Computed values

* Sr2SiO4 (Pnma): DFT (r2SCAN) highest principal lattice thermal conductivity (LTC) at 300 K from an r2SCAN phonon BTE calculation 4.39 W/m-K
* PKU-5 (Al4B6O15), temperature: 300: DFT (r2SCAN) highest principal lattice thermal conductivity (LTC) at 300 K from an r2SCAN phonon BTE calculation 23.15 W/m-K, κL (avg., isotopically pure, 300 K, r2SCAN-BTE) 15.02 W/m-K, four-phonon contribution to the total scattering rate of heat-carrying phonons at 300 K (BTE, r2SCAN) 4.5 %, mean free path above which phonons carry half of the heat at 300 K (Boltzmann transport, r²SCAN) 78.6 nm, lattice thermal conductivity along the a axis at 300 K from the Boltzmann transport equation with r2SCAN 10.85 W/m-K, r2SCAN lattice thermal conductivity κL in the b direction at 300 K from the phonon Boltzmann equation 10.85 W/m-K
* CoRh3O6 (cobalt rhodium oxide) (R3), temperature: 300, mass of: O, mass: 32.0: Boltzmann equation in r²SCAN, with O's mass set to 32 relative coherence contribution to the lattice thermal conductivity at 300 K (BTE, r2SCAN, one element's mass changed) 0.00 %, four-phonon contribution to the total scattering rate of heat-carrying phonons at 300 K with one element's mass modified (BTE, r2SCAN) 2.0 %, mean free path above which phonons carry half of the heat at 300 K (Boltzmann transport equation, r²SCAN, altered mass for one element) 86.5 nm, a-axis lattice thermal conductivity κ_lat at 300 K with mass substitution on one element (r2SCAN, phonon BTE) 36.95 W/m-K, r2SCAN lattice thermal conductivity κ_lat in the b direction at 300 K from the Boltzmann transport equation with one element's mass altered 36.95 W/m-K, c-axis lattice thermal conductivity at 300 K from the Boltzmann transport equation in r2SCAN with the atomic mass of one element altered 39.65 W/m-K
* Zr4Ru7As6 (zirconium ruthenium arsenide) (Im-3m): Meep, on r²SCAN wire-grid PER at 365 nm 41.5 dB, wire-grid transmission for the passed polarisation at 365 nm 64 %
* Cu2SiO3 (Pmmn): DFT (r2SCAN) E_f -1.50 eV per atom
* CuMo2O7 (copper molybdenum oxide) (C2): DFT (r2SCAN) volumetric mass density 4.48 g/cm^3, cohesive energy per atom 5.27 eV per atom
* K4NbO4 (P-421c): DFT (r2SCAN) (remark: the magnetic order is undecided) largest site-resolved magnetic moment 0.01 Bohr magnetons, magnetic polarization J 0.02 T, abs(P(EF)) 29 %
* ZnNiMn2O6 (zinc nickel manganese oxide) (R3), (0001)-oriented surface: r²SCAN+U surface energy σ 0.85 J m⁻²
* MgHfSe2 (magnesium hafnium selenide) (P63/mmc): r²SCAN+rVV10 E_f -1.31 eV per atom
* Mg3Se2S (P63/mmc): r²SCAN+rVV10 shear modulus 45 GPa, modulus of elasticity 111 GPa
* NbO2 (niobium oxide) (I41/amd), (103)-oriented surface: DFT (r2SCAN) surface energy σ 1.17 J m⁻²
* LiNb3O8 (P21/c): hybrid DFT (HSE06) calculated Eg (direct) 4.78 eV, calculated Eg (with SOC) 4.73 eV, volumetric mass density 5.00 g/cm^3, signed distance to the hull of all other phases (positive above) -2 meV atom⁻¹; vs expt.: band gap = 3.76 eV (powder, diffuse reflectance), band gap = 3.89 eV (powder, optical absorption edge)